According to HSE06 hybrid DFT, AlInPBi [Pmm2] has a volume of 28.4 Å³ per atom.
At the GGA-PBEsol level, ordered Nb0.5Ta0.5Mo2 [Cmm2] shows a volume of 16.0 Å³ per atom.
At the DFT-LDA level, AuGaTe2 [I-42d] (+3.6% uniaxial strain along [110]) shows a volume of 28.9 Å³ per atom.
At the r2SCAN meta-GGA level, VMo4 [R-3m] shows a volume of 15.1 Å³ per atom.
According to r2SCAN meta-GGA, hexagonal MnCoGe [P63/mmc] (-1.5% uniaxial strain along [11-20]) has a volume of 12.7 Å³ per atom.
At the PET-OMat-S (machine-learned potential) level, ordered Mg0.5Zn0.5O [P3m1] (-2% biaxial strain in the (0001) plane) shows a volume of 12.1 Å³ per atom.
At the HSE06 hybrid DFT level, CdBe3S3Se [Pmm2] (-3% uniaxial strain along [100]) shows a volume of 17.1 Å³ per atom.
According to r2SCAN+D3(BJ)-ATM, K2LiAlH6 [Fm-3m] has a volume of 11.5 Å³ per atom.
According to PET-OMat-S+D3(BJ) (machine-learned potential), ordered In1.5Al0.5S3 [Cm] has a volume of 22.1 Å³ per atom.
At the r2SCAN+D3(BJ) level, GaBP2 [R3m] (+1.5% uniaxial strain along [1-100]) shows a volume of 15.8 Å³ per atom.
At the PET-OMAD-S (machine-learned potential) level, ordered Rb2Te0.5Se0.5 [P4/mmm] shows a volume of 45.8 Å³ per atom.
At the PET-OMAD-S (machine-learned potential) level, AgAlS2 [P3m1] shows a volume of 17.9 Å³ per atom. In the lab, it shows a volume of 18.14 Å³/atom (diffraction).
At the DFT-LDA level, Ga3NAs2 [P3m1] shows a volume of 18.4 Å³ per atom.
At the GGA-PBEsol level, TlSbF6 [R-3m] shows a volume of 17.0 Å³ per atom.
According to PET-OMat-S (machine-learned potential), ordered InP0.75Sb0.25 [I-42m] has a volume of 28.7 Å³ per atom.
According to HSE06 hybrid DFT, ordered Hg0.75Zn0.25Se [I-42m] has a volume of 27.7 Å³ per atom.